compound, symmetry, case, measured, method, result
IrVO4, Cmcm, -, -, r2SCAN+U, bulk modulus B 112 GPa
Hf5Sn2B8, P-6m2, -, -, "PBEsol, for its lowest face", surface energy γ 0.72 J m⁻²; Φ 4.75 eV
Au2ScInO4, R-3m, -, -, r2SCAN+rVV10, bulk modulus B 150 GPa
OsBeSi, P3_112, -, -, r2SCAN, formation energy per atom -0.50 eV per atom
PbSnTe3, Pnma, -, -, r2SCAN+rVV10, bulk modulus B 20 GPa
Al3CrVSiO12, P-1, -, -, r2SCAN, net spin moment 0.00 μB per atom
ScNi2Al, Fm-3m, -, -, r2SCAN, net spin moment 0.00 μB per atom
CaBi7V8O32, P1, non-spin-polarized, -, r2SCAN, D_calc 6.35 g cm⁻³; cohesive energy per atom 5.22 eV per atom
La2CeYTi2O10, Pm, -, -, HSE06, computed smallest direct gap 2.88 eV
GeAs2Te4, R-3m, -, -, HSE06, computed smallest direct gap 0.72 eV
Ag16Cd7PdGe8S32, P1, -, -, r2SCANh, net spin moment 0.00 μB per atom
In16Se7S16F, Pm, -, -, HSEsol, formation energy per atom -0.68 eV per atom
NiPt2Al3, P-3m1, -, -, r2SCAN, D_calc 10.76 g cm⁻³; cohesive energy per atom 5.36 eV per atom; total DOS at the Fermi energy 0.364 per eV per atom
CdInF3, Pnma, -, -, r2SCAN+rVV10, volume per atom 16.6 Å3/atom
Mg3ZnO4, P4/mmm, -, -, r2SCAN, D_calc 4.46 g cm⁻³; energy relative to competing phases 24 meV per atom; cohesive energy per atom 4.86 eV per atom
zinc tetrafluoroberyllate, I4_1/amd, -, -, r2SCAN, formation energy per atom -3.00 eV per atom
Sr8Ca7CrO16, P-1, -, -, r2SCAN0, computed smallest direct gap 4.13 eV; D_calc 4.42 g cm⁻³; energy relative to competing phases 85 meV per atom
Ni2Ga2Si, P3m1, "(01-11) surface, no spin", -, r2SCAN, surface energy per unit area 1.23 J m⁻²
Ag2GeS3, Pnnm, -, Ag2GeS3 (Cmc21): band gap 1.98 eV (optical absorption edge), r2SCAN+rVV10, computed electronic band gap 1.31 eV
rutile-type ruthenium(IV) oxide, -, -, "density 6970 kg/m³, or 6.97 g/cm³ (tetragonal, 298 K), cohesive energy 5.02 eV per atom (heats of formation)", r2SCAN, D_calc 7.03 g cm⁻³; energy relative to competing phases -208 meV per atom; cohesive energy per atom 5.19 eV per atom; total DOS at the Fermi energy 0.38 per eV per atom
In2(CN2)3, P6_322, -, -, HSE06, computed electronic band gap 3.27 eV
Au5Al12Si, C2/m, H in an interstitial position (H_i), -, r2SCAN, H binding energy (one added atom) -1.10 eV; lattice volume expansion due to a single hydrogen interstitial 5.6 Å³; change in total cell magnetisation on addition of one hydrogen atom 0.00 μ_B
NbAsO4, P2_1/c, -, -, r2SCAN, volume per atom 13.6 Å3/atom
Sb2TeSe2, Pnma, (101) surface, -, r2SCAN+rVV10, surface energy per unit area 0.29 J m⁻²
KBa3SiS3, Pban, -, -, r2SCAN, D_calc 3.66 g cm⁻³; energy relative to competing phases 33 meV per atom; cohesive energy per atom 4.39 eV per atom
Na5TlCo2Hf2V6O24, C2, -, -, HSE06, computed smallest direct gap 3.64 eV
Sr4GeSi, P4/mmm, (101) surface, -, r2SCAN, adsorption energy of the undissociated NH3 molecule with the r²SCAN meta-GGA -0.68 eV
CoPd, Cmcm, (041) surface, -, RPBE, vacuum work function 4.61 eV
Sr5Pt2Zn5(20-1) surface, C2/m, -, -, r2SCAN, surface energy per unit area 0.57 J m⁻²
LaLuTiO5, Pnma, -, -, HSE06, formation energy per atom -3.53 eV per atom
Lu2TiO5, Cmcm, -, -, r2SCAN+rVV10, volume per atom 13.9 Å3/atom
La3Pd4Zn7(001) surface, C2/m, -, -, r2SCAN, adsorption energy of the undissociated CH4 molecule with the r²SCAN meta-GGA -0.18 eV